Gd2Be3W2O12 in I41/acd was studied in r²SCAN (remark: the magnetic order is undecided), where its largest atomic magnetic moment equals 6.85 μB, its saturation magnetic polarisation J_s equals 0.00 T and its ferromagnetic stabilization energy relative to the lowest competing magnetic order equals 0.0 meV per magnetic atom.
Within r²SCAN, tetragonal W5NiIr4 in P4/m is found to have a D_calc of 19.95 g/cc, an E_hull (compound itself excluded from the hull) of 41 meV per atom, a cohesive energy of 7.51 eV atom⁻¹ and a density of states at the Fermi level of 0.44 per eV per atom.
TlSe in I4/mmm was studied in r²SCAN, where its charge-current spin polarization P_j (majority spin positive) equals 0.00 %, its ħω_p (minimum over directions) equals 2.88 eV, its free-carrier plasma frequency along the direction where it is highest equals 7.21 eV, its resistivity–MFP product equals 13.8 10⁻¹⁶ Ω m², its product of bulk resistivity and mean free path along the most favourable axis equals 10.0 10⁻¹⁶ Ω m² and its ρλ along the worst axis equals 58.8 10⁻¹⁶ Ω m².
Within r²SCAN, ZnPt3O7 in Pmn21 is found to have an incompressibility of 117 GPa.
a (10-14)-oriented rhombohedral PrNdW2N6 surface in R3 was studied in r²SCAN (remark: may be polar), where its surface energy per unit area equals 1.6 J/m2.
Within r²SCAN, tetragonal dimanganese boride is found to have an incompressibility of 218 GPa.
tetragonal BeGa2GeN4 in P-42m was studied in r²SCAN, where its net spin moment equals 0.0 μB/atom.
Within r²SCAN, orthorhombic Mg2GaAlO5 in Ima2 is found to have a D_calc of 4.21 g/cc, an E_hull (compound itself excluded from the hull) of 138 meV per atom and a cohesive energy of 5.40 eV atom⁻¹.
Within r2SCAN, for the best-conducting or the mean polarisation, Sn4Sb2Te in R-3m (remark: above a zero of ε1 at 0.33 eV that is too damped to count) is found to have a first plasmon energy E_p (best-conducting or mean polarisation) of 14.55 eV.
tetragonal ordered Mg0.5Hg0.5SiAs2 in I-4 was studied in r²SCAN, where its lattice thermal conductivity along the a axis at 300 K from the Boltzmann transport equation with r2SCAN equals 3.68 W/m-K, its b-axis κ_l at T = 300 K obtained by solving the BTE with the r²SCAN functional equals 3.68 W/m-K, its phonon thermal conductivity along the c axis at 300 K from r2SCAN Boltzmann transport calculations equals 3.24 W/m-K, its Λ_50 at 300 K (phonon BTE, r2SCAN) equals 61.1 nm, its isotropic average of the lattice thermal conductivity tensor at 300 K without isotopic disorder (phonon Boltzmann equation, r2SCAN meta-GGA) equals 3.58 W/m-K and its four-phonon contribution to the total scattering rate of heat-carrying phonons at 300 K (BTE, r2SCAN) equals 22.6 %.
cubic TiAuGa in F-43m (temperature: 300, bands: hse06, carriers: holes, doping: 19) was studied in perturbation theory (r2SCAN), where its ε_∞ used in AMSET equals 22.3.
Within HSE06, monoclinic Pt2GaAsS2 in P21 is found to have an atomic volume of 17 Å³/atom.
tetragonal Rb4CaP in P4/nmm was studied in r²SCAN, where its largest atomic magnetic moment equals 0.04 μB, its saturation magnetic polarisation J_s equals 0.01 T and its magnitude of the spin polarisation of the Fermi-level density of states equals 1 %.
Within r²SCAN, tetragonal MgGeP2 (magnesium germanium phosphide) in P-4m2 is found to have an incompressibility of 71 GPa.
rhombohedral Ba3SnS4 in R3m was studied in r2SCAN+rVV10, where its shear elastic modulus equals 17 GPa and its Young's modulus equals 44 GPa.
Within r²SCAN, orthorhombic ZrBeSi in Pnma is found to have an atomic volume of 14 Å³/atom.
Within r2SCAN+U, rhombohedral Ba4SrFeOs2O12 in R-3m is found to have an incompressibility of 124 GPa.
Within GGA-PBEsol, a (0001)-oriented rhombohedral SrPt2Al surface in R-3m is found to have a surface energy per unit area of 1.0 J/m2.
Within HSE06, orthorhombic K3Ga2N3 in Cmcm is found to have a calculated band gap of 0.0 eV.
Nb2In2N in P63/mmc was studied in r²SCAN, where its atomic volume equals 18 Å³/atom.
rhombohedral ScS2 in R3m was studied in rev-vdW-DF2, where its net spin moment equals 0.0 μB/atom.
triclinic HfGeBr4Cl2 in P1 was studied in r²SCAN, where its atomic volume equals 32 Å³/atom.
Within r²SCAN, tetragonal Mn2HF3 in P42/m is found to have a shear elastic modulus of 29 GPa and a Young's modulus of 79 GPa.
Within Boltzmann equation in PET-MAD, on a structure that the potential relaxed and DFT didn't, orthorhombic AlSbO4 (aluminum antimonate) in Cmmm (temperature: 300) is found to have a mean lattice thermal conductivity κ_L at 300 K (BTE, machine learning potential) of 41.01 W/m-K, a κ_L along the highest-κ_L direction (BTE, MLIP, 300 K) of 54.11 W/m-K, a phonon thermal conductivity κ_ph in the direction where it is lowest, from the Boltzmann equation with an ML potential at 300 K of 26.23 W/m-K, an anisotropy factor κ_lat(max)/κ_lat(min) at T = 300 K from the BTE with MLIP force constants of 2.06, a κ_L,avg (300 K, isotopically pure, BTE, MLIP) of 41.43 W/m-K and an average phonon linewidth as a percentage of frequency at 300 K from a BTE calculation with a machine learning potential (MLP) of 0.80 %.
tetragonal BeAlBS4 in I-4 was studied in r²SCAN, where its ΔE_f equals -0.9 eV atom⁻¹.
Within r²SCAN, hexagonal SrAlSn in P63/mmc is found to have an atomic volume of 29 Å³/atom.
Ba4In8Ge15 in R3 was studied in r2SCAN+rVV10, where its atomic volume equals 26 Å³/atom.
Ta5Re4Ni in P4/m (gap: HSE06, wavelength: 365, period: 100, width: 30, height: 150) was studied in r2SCAN, with independent particles, where its film refractive index at 365 nm equals 3.58 and its Im(ñ) of the film at 365 nm equals 3.03.
Within HSE06+D3, tetragonal TlInSe2 (thallium indium diselenide) in I4/mcm is found to have an atomic volume of 27 Å³/atom. In experiments on it, the volume is 27.77 Å³/atom (diffraction).
Within r2SCAN+rVV10, cubic LiNiBeSi in F-43m is found to have a net spin moment of 0.0 μB/atom.
Within r2SCAN+rVV10, α-GeSe in Pnma (no spin) is found to have a D_calc of 5.32 g/cc and a cohesive energy of 3.59 eV atom⁻¹. Measurements on GeSe (Pnma) find a cohesive energy of 642 kJ/mol (heats of formation). Measurements on GeSe (orthorhombic, Pnma) find a density of 5.6 g/cm³ (298 K).
a (010)-oriented orthorhombic K4NaAlP2 surface in Ibam was studied in r²SCAN, where its surface energy per unit area equals 0.1 J/m2.